crystal, space group, case, functional, result, measured
La2NiTiO6, P-1, -, r²SCAN+U, site magnetic moment (max.) 1.66 μ_B; magnetization 0.00 T; E(lowest non-FM order) − E(FM) -56 meV per magnetic atom, "La2NiTiO6 (P21/c): ordered moment 2.05 μB (for Ni, 1.5 K, neutron powder diffraction)"
Mg3VO4, P2/c, start: r²SCAN, G0W0@r²SCAN, G0W0 quasiparticle band gap (r2SCAN starting point) 3.43 eV; G0W0/r2SCAN lowest spin-allowed direct bandgap 3.43 eV; spin splitting of the conduction band edge (r2SCAN+G0W0) 0.00 eV; exchange splitting of the valence band maximum from G₀W₀ on top of r²SCAN 0.00 eV, -